Simulation summary

Compound & Symmetry & Theory & Mean atomic volume [Å³/atom] & observed \\
\hline
Cu9Ti2O6(B2O5)2(BO3)2 & P-1 & r2SCAN & 11.0 & volume 10.87 Å³/atom (diffraction) \\
Ti4Mo3 & Cm & r2SCAN & 16.2 & - \\
Mn2Ni5Ga & I4/mmm & r2SCAN & 11.5 & - \\
BaBiO(BO3) & C2/m & r2SCAN & 15.7 & - \\
C10H13ClO2 & P21 & r2SCAN+rVV10 & 9.0 & - \\
FrScPuSe5 & Cmcm & r2SCAN+rVV10 & 29.1 & - \\
PdZnIn4 & P4/mmm & r2SCAN & 22.4 & - \\
Pm3Sm5N8 & R-3m & r2SCAN & 16.3 & - \\
WTe2 & P-6m2 & r2SCAN+rVV10 & 28.3 & - \\
La3Ge5 & P-62c & r2SCAN & 24.9 & - \\
RaZrO3 & Pm-3m & r2SCAN & 15.3 & - \\
Cs3VCl6·4H2O & Immm & r2SCAN+U & 20.5 & - \\
Sb4Te3 & R-3m & r2SCAN+rVV10 & 32.2 & volume 31.50 Å³/atom (293 K, diffraction) \\
Pt9CuAl2 & P4/mmm & r2SCAN & 14.6 & - \\
C8H2CrN2O5 & C2/c & r2SCAN+rVV10 & 13.4 & - \\
Y4RhS3 & Cmmm & r2SCAN & 22.0 & - \\
Rh4Si3As & Pm & r2SCAN & 14.3 & - \\
Sr2AlSi2 & C2/m & r2SCAN & 26.2 & - \\
Li3Mn2HfSe6 & C2/m & r2SCAN & 19.9 & - \\
Ni3Ir & Cmmm & r2SCAN & 11.7 & - \\
Mg2Pd3Cu & P4/mmm & r2SCAN & 14.8 & - \\
Mg2Pt3Ge & P63/mmc & r2SCAN & 16.5 & - \\
La2PtAgZn & P21/m & r2SCAN & 24.9 & - \\
NaAu(NO3)4 & P21/c & r2SCAN & 13.3 & - \\
DyMoB4 & Pbam & r2SCAN & 10.5 & - \\
CeV2F8 & C2/m & r2SCAN+U & 13.5 & - \\
YMg3P3 & P63/mmc & r2SCAN & 22.2 & - \\
Mg2InGa8 & P4/mmm & r2SCAN & 19.2 & - \\
Cs2Ru2OF10 & P2/c & r2SCAN & 17.3 & - \\
Hf2TaNi9 & P4/mmm & r2SCAN & 12.5 & - \\
La2Ag3Al4Sn & P-4m2 & r2SCAN & 21.9 & - \\
ScCoZn3 & P-1 & r2SCAN & 15.0 & - \\